First-principles data

Compound, Symmetry, System, Theory, Remark, Result, expt.
AlC₂CdTi₄, P6̄m2, under biaxial strain of +0.8% in the (101̄0) plane, PET-OMAD-S (machine-learned potential), -, cell volume per atom 14.2 Å³ per atom, -
Fe₂O₃ (diiron trioxide), R3̄c, "+2% [112̄0] uniaxial strain, lateral dimensions fixed", PBE, -, mean distance to the closest neighbouring atom 1.907 Å; minimum first-shell coordination distance d_min of O 1.903 Å; maximum distance from O to its first-shell neighbors 1.979 Å, -
MnCoNi2, Pmmm, -3% uniaxial strain along [100], PBEsol, -, density of states within about 0.4 eV of the Fermi energy 1.298 states/eV per atom; highest spin moment of any atom 2.732 μ_B; E_strain 9.693 meV/atom; stress along the uniaxial loading direction (positive for tension) -9.895 GPa, -
delafossite AgInO₂, R3̄m, -, PBEsol, -, cell volume per atom 14.7 Å³ per atom, volume = 14.63 Å³/atom (diffraction)
Li2ClF, P4/mmm, +3% uniaxial strain along [100], PBE, -, unit-cell edge length c 4.594 Å; ρ 2.107 g/cm3; mean distance to the closest neighbouring atom 2.297 Å; minimum first-shell coordination distance d_min of Li 2.297 Å; maximum distance from Li to its first-shell neighbors 2.421 Å; mean transverse strain ε_trans -0.493 %, -
ZrCuSiAs-type AsLaMnO, -, external pressure of 4 GPa, r2SCAN, -, net magnetization 0.00 Bohr magnetons per atom, -
NbSeI2, -, "sheet, -1.2% biaxial strain in its plane", PBEsol, -, ionization potential (IP) 5.21 eV, -
MnO₂S₂V, Pm, external pressure of 8 GPa, SevenNet-0 (machine-learned potential), doubtful: it relaxed to a cell whose proportions differ from the given one's by over 8%, cell volume per atom 12.8 Å³ per atom, -
CIn₂S, P3m1, -, HSE06, -, theoretical minimum vertical band gap 0.560 eV, -
ordered Ge₀.₇Si₀.₃, Imm2, -, PBE, doubtful, electron effective mass m* 0.26 m_e, -
BaCu3Mn4O12, Im-3, -, r2SCAN, -, net magnetization 0.75 Bohr magnetons per atom, -
ordered LiCl₀.₇₅Br₀.₂₅, Cmmm, under uniaxial strain of -2% in the [100] direction, PET-OMAD-S (machine-learned potential), -, cell volume per atom 17.0 Å³ per atom, -
cotunnite hafnium(IV) oxide, Pnma, external pressure of 1.5 GPa, PBEsol, -, electron effective mass m* 0.85 m_e, -
AlAsGaN, P3m1, under biaxial strain of -3% in the (0001) plane, PBE+D3, -, cell volume per atom 16.0 Å³ per atom, -
HfTiO4, P4/nbm, -0.8% biaxial strain in the (001) plane, SevenNet-0 (machine-learned potential), -, cell volume per atom 10.4 Å³ per atom, -
Ge₂HfO₈Sn, Cmm2, -, HSE06@PBE, -, theoretical energy gap 3.60 eV, -